First-principles data

Crystal	Space group	Case	Theory	Remark	Result	measured
half-Heusler NbRuSb (110) surface	-	8.7 Å thin film	revPBE	doubtful: it includes the strain energy of another functional's geometry	surface energy 1.7 J m-2	-
NaGeN (11$\bar{2}$0) surface	P6$_3$mc, #186	9.3 Å thin film	DFT-HSE06	-	ionization potential (IP) 3.6 eV	-
cubic cesium lead chloride	-	-	DFT-PBEsol	-	volume 35 A^3/atom	volume 35.22 Å³/atom (diffraction)
RhCo (10$\bar{1}$0) surface	P6$_3$/mmc, #194	9.0 Å thin film	DFT-PBEsol	-	D(E) averaged from about 0.2 eV below to about 0.2 eV above E$_F$ 1.473 states/eV per atom; spin polarisation of the electronic states near the Fermi level -32.50 %; maximum spin magnetic moment on a single atom 1.878 μ_B	-
K2AgBi	Cmcm	Ge substituting for Bi, 25% Ge	vdW-DF-cx	-	calculated largest energy gap near the Fermi level 0.414 eV; calculated HOMO-LUMO energy gap ΔE$_{HL}$ 0.095 eV	-
Sr2ZrTiO6	I4/m	neutral Sr vacancy, 30-atom cell	DFT-PBE	-	calculated largest energy gap near the Fermi level 2.588 eV; calculated HOMO-LUMO energy gap ΔE$_{HL}$ 0.000 eV	-
BiSb3Se2Te4	-	sheet	DFT-PBE	-	ionization potential (IP) 5.0 eV	-
Ti$_3$NbN$_4$ (110) surface	P4/mmm, #123	10.8 Å thin film	DFT-PBE	-	E$_{vac}$ − E$_F$ 3.0 eV	-